Fe4Ge (I4/m); r2SCAN; B_0: 154 GPa
PbLa2Se4 (I-42d), (112) face; r²SCAN+rVV10; E_surf: 0.67 J/m2
IrAl5 (I4/mcm); r2SCAN; volume: 16.6 A^3/atom
BaCuSi2O6 (I4/mmm), (001) face; r2SCAN (remark: may be polar); E_surf: 1.38 J/m2
Pd3SnP16F48 (R3m); r²SCAN+rVV10 (remark: the magnetic order is undecided); largest site-resolved magnetic moment: 0.51 Bohr magnetons; magnetisation μ_0M: 0.02 T
Mg(BF4)F (C2/c); r2SCAN; mass density: 2.66 g cm⁻³; E_hull (compound itself excluded from the hull): 16 meV atom⁻¹; cohesive energy: 5.15 eV/atom
Ce3CuSi2 (Pnma); r²SCAN+rVV10; particle sphericity from the Wulff construction: 0.94
Ag2HgGeTeS3 (Cm), interstitial F atom (F_i); the study of a defect (r²SCAN+rVV10, against HSE06's band edges); formation energy of the defect with the Fermi level at mid-gap, under growth conditions that favour it: 0.86 eV; energy to form the interstitial from its elemental reservoir at a mid-gap Fermi level: -2.27 eV
Ni4GeP (Pnma); r2SCAN; mass density: 8.23 g cm⁻³; E_hull (compound itself excluded from the hull): 20 meV atom⁻¹; cohesive energy: 4.69 eV/atom; N(E_F): 0.40 per eV per atom
ScHf7O16 (Fm-3m); r²SCAN0; mass density: 10.06 g cm⁻³; E_hull (compound itself excluded from the hull): 153 meV atom⁻¹
Fe3Ir13 (Amm2), (110) surface; r2SCAN; WF: 4.96 eV
SrIr2 (Fd-3m); r2SCAN; B_0: 160 GPa; vs experimental value: bulk modulus 148.7 GPa (cubic Laves phase C15 (MgCu2 type))
Fe3CoAl (R-3m); r2SCAN; ΔE_f: -0.22 eV/atom
γ-Ge3N4; r2SCAN; mass density: 6.52 g cm⁻³; E_hull (compound itself excluded from the hull): 98 meV atom⁻¹; cohesive energy: 4.43 eV/atom; vs experimental value: density 6.57 g/cm³ (γ, spinel)
HfSe (P4/nmm); r2SCAN; surface energy for the energetically favored orientation and termination: 0.14 J/m2; work function of the most stable termination of the lowest-energy surface: 3.36 eV
ScTi2N3 (Immm), single lanthanum impurity atom; r2SCAN; dissolution energy of lanthanum: 1.28 eV; enthalpy of solution of La at saturation: 3.32 eV; La impurity relaxation volume Ω_rel: 17.5 Å³
Li2C2O4 (P21/c); r2SCAN; single-particle level of the hole polaron measured from the VBM: 3.66 eV; self-trapped hole (STH) binding energy: 1.378 eV
Ta2Mn3Ir (R-3m); r2SCAN; mass density: 13.48 g cm⁻³; E_hull (compound itself excluded from the hull): 28 meV atom⁻¹; cohesive energy: 5.75 eV/atom; N(E_F): 0.83 per eV per atom
Ca2Bi2O5 (P-1), interstitial Be; r²SCAN, against HSE06's band edges; donor level below the CBM: 1.00 eV; ionisation energy of the defect's deepest level with respect to the closer band edge: 1.09 eV
Ca2ScSbO6 (P21/c); r2SCAN; net spin moment: 0.00 μB per atom
Y2GaS (Cmcm); r2SCAN; rigidity modulus: 54 GPa; Young's modulus: 134 GPa
TaPt3 (Pmmn), (001) face; r2SCAN; E_surf: 1.95 J/m2
CaSc17B36 (R-3m), (10-14) face; r2SCAN; E_surf: 2.95 J/m2
Ga3SiCN3 (Pmn21); r²SCAN+rVV10; volume: 11.0 A^3/atom